First-principles data

Ca4Pt4ZnCd (Pmmm), 1 + 1 superlattice by DFT-r2SCAN -> V/N 21.6 A^3/atom
LuBiO₄ (C2/c) by DFT-HSE06 (remark: doubtful: the cell may not be fully relaxed) -> average nearest-neighbor distance 2.059 Å, mean separation ⟨d⟩ between lutetium and its 8 closest neighbors 2.339 Å
Zn2Sn2Ge2P2BiAs (P1), 1 + 1 superlattice by rSCAN (remark: doubtful: it includes the strain energy of another functional's geometry) -> enthalpy of formation 0.04 eV/atom
ordered Mg₀.₅Zn₀.₅O (P3m1), (1+1) SL by DFT-r2SCAN -> VRH shear modulus G 46.33 GPa, VRH Young's modulus 124.9 GPa, Poisson's ratio (Voigt–Reuss–Hill average) 0.348, polycrystalline longitudinal sound velocity 6.810 km s⁻¹, speed of sound (shear waves, polycrystal) 3.291 km s⁻¹, ΘD (elastic) 483.6 K
TiPdAu (Cmme), 2 + 2 superlattice by DFT-PBEsol -> density of states within about 0.4 eV of the Fermi energy 0.514 states/eV per atom
PdPtSi (P4/nmm) by N12 -> enthalpy of formation -0.74 eV/atom
LaCoBi₂ (P4/nmm) by EV93 -> magnetic moment per atom 0.27 μB/atom
ordered Pd₂Te₀.₅S₀.₅ (P3̄m1), (2+2) SL by DFT-PBEsol -> density of states within about 0.4 eV of the Fermi energy 0.529 states/eV per atom, VRH shear modulus G 22.29 GPa, VRH Young's modulus 63.48 GPa, Poisson's ratio (Voigt–Reuss–Hill average) 0.424, polycrystalline longitudinal sound velocity 4.249 km s⁻¹, speed of sound (shear waves, polycrystal) 1.541 km s⁻¹
ramsdellite TiO2 (Pnma) by DFT-HSE06 -> V/N 11.4 A^3/atom; vs lab value: volume 11.43 Å³/atom (diffraction)
Nb₂Te₂S (C2/m) by DFT-r2SCAN -> density ρ 6.902 g/cc, average nearest-neighbor distance 2.621 Å, a-axis lattice constant 14.97 Å, unit cell dimension b 3.463 Å, unit cell dimension c 10.28 Å, lattice parameter β (conventional cell) 121.4 degrees
rock-salt MgTe by TPSS -> V/N 26.5 A^3/atom; vs lab value: MgTe (P63mc): volume 33.00 Å³/atom (diffraction)
Ta₅VPdAu (Pmm2), (3+3) SL by PET-OMat-S (machine-learned potential) -> V/N 17.2 A^3/atom
HfScGa4 (Pmma), 2 + 2 superlattice by DFT-PBEsol -> enthalpy of formation -0.50 eV/atom
CrFeIr₂ (P2/m), (2+2) SL by DFT-PBEsol -> density ρ 16.41 g/cc, average nearest-neighbor distance 2.530 Å, a-axis lattice constant 4.536 Å, unit cell dimension b 2.647 Å, unit cell dimension c 8.296 Å, lattice parameter β (conventional cell) 90.23 degrees
rock-salt ScN (Fm-3m) by RPA@r2SCAN -> enthalpy of formation -2.10 eV/atom; vs lab value: formation enthalpy -285 kJ/mol, or -1.48 eV/atom (298 K)
BaSrCu₂Ge₄ (C2/m), (2+2) SL by DFT-r2SCAN -> density ρ 6.145 g/cc, average nearest-neighbor distance 2.686 Å, a-axis lattice constant 17.98 Å, unit cell dimension b 4.558 Å, unit cell dimension c 8.477 Å, lattice parameter β (conventional cell) 90.02 degrees